DFT results

When TiWCrC3 [P3m1, #156] is calculated with HSE, the C13 is 177.9 GPa, the C33 is 434.5 GPa, the C44 is 146.3 GPa, the largest local magnetic moment (spin contribution) is 2.454 μ_B, the Poisson's ratio (Voigt–Reuss–Hill average) is 0.261 and the vL (polycrystal) is 7.502 km/s.
When RbBaSb [P63/mmc, #194] is calculated with r²SCAN, the formation enthalpy is -1.0 eV/atom.
When NbCu2Pt [P4/mmm, #123] is calculated with PET-MAD-S 1.6 (machine-learned potential) (remark: without LO-TO splitting), the highest optical phonon frequency at Γ is 212 1/cm.
When Ag2HgSnS2TeSe [P1, #1] is calculated with GGA-PBEsol, the minimum optical phonon frequency ω_min at the Γ point (imaginary modes negative) is 22.97 1/cm.
When Cu2CdSiTe3Se [Cm] is calculated with r²SCAN, the average volume per atom is 27 Å³ per atom.
When LaYCo [Immm] (+1.6% uniaxial strain along [100]) is calculated with GGA-PBEsol (remark: without LO-TO splitting), the highest optical phonon frequency at Γ is 187 1/cm.
We ran GGA-PBEsol on Nb4Au [Fmmm] and found that its density of states N(E) averaged over approximately EF ± 0.4 eV is 0.905 states/eV per atom and its maximum zone-centre vibrational frequency of the computational cell is 240.1 1/cm.
When Li2ScYSe4 [P2/m, #10] is calculated with WC, the average volume per atom is 21 Å³ per atom.
We ran WC on KMg4SbBi2 [P4/mmm, #123] (remark: without LO-TO splitting) and found that its highest optical phonon frequency at Γ is 266 1/cm.
When defect chalcopyrite MnGa2S4 is calculated with rVV10+U, the largest local magnetic moment (spin contribution) is 4.517 μ_B.
When CdPbSnS3 [Pmn21, #31] is calculated with GGA-PBEsol, the bulk modulus K is 46 GPa.
We ran LDA on MnSnTaS6 [P3m1, #156] and found that its average volume per atom is 19 Å³ per atom.
We ran GGA-PBEsol on Ba2GeO4 [Fddd, #70] (in the Ba2SiO4 lattice) (remark: without LO-TO splitting) and found that its highest optical phonon frequency at Γ is 734 1/cm.
When LaCo2BGe [I4mm, #107] is calculated with r²SCAN, the a is 3.725 angstrom, the unit cell dimension c is 11.00 angstrom, the volumetric mass density is 7.400 g/cm³, the nearest-neighbor distance averaged over all atoms is 2.272 angstrom and the average distance d_avg from Ge to the 4 nearest atoms is 2.303 angstrom.
We ran HSE06+D3(BJ) on Rh3P3I4Cl2 [Cm, #8] and found that its energy of mixing ΔE_mix (reference states: RhPCl2 and RhPI2, both in space group P3m1) is 0.273 meV/atom.
We ran SCAN on VPd2Pt [P4/mmm, #123] and found that its density of states N(E) averaged over approximately EF ± 0.4 eV is 0.874 states/eV per atom, its near-EF spin polarization is 55.33 % and its largest local magnetic moment (spin contribution) is 1.612 μ_B.
We ran GGA-PBEsol on ordered ZnGa0.5Al1.5O4 [R-3m, #166] (+1.2% isotropic strain within the (0001) plane) and found that its theoretical Eg^dir is 3.425 eV.
We ran GGA-PBEsol on Nb4Cu3 [P6/mmm, #191] and found that its room-temperature resistivity is 42 μΩ cm.
When NbRu2Al [Fm-3m, #225] (+1.5% isotropic strain within the (001) plane) is calculated with HSE, the average volume per atom is 15 Å³ per atom. Experiment gives unstrained NbRu2Al (Fm-3m) a volume of 14.43 Å³/atom (diffraction).
We ran GW (G0W0@HSE06) on LaPbSbO6 [P312] and found that its theoretical Eg^dir is 4.482 eV.
We ran r²SCAN on Sc2TaZn6 [P6/mmm, #191] and found that its volumetric mass density is 7.560 g/cm³, its nearest-neighbor distance averaged over all atoms is 2.592 angstrom, its a is 7.390 angstrom, its unit cell dimension c is 3.080 angstrom and its average nearest-neighbor distance at the 14-coordinate Ta site is 2.910 angstrom.
When CrC [Fm-3m, #225] (-1.6% isotropic strain within the (110) plane) is calculated with r²SCAN, the net spin moment is 0.9 μB/atom.
We ran TM on Sc3Pd2Al3Si [P-62m] and found that its density of states N(E) averaged over approximately EF ± 0.2 eV is 0.418 states/eV per atom.
When Al3NP2 [Imm2, #44] is calculated with GGA-PBEsol, the bulk modulus K is 110 GPa.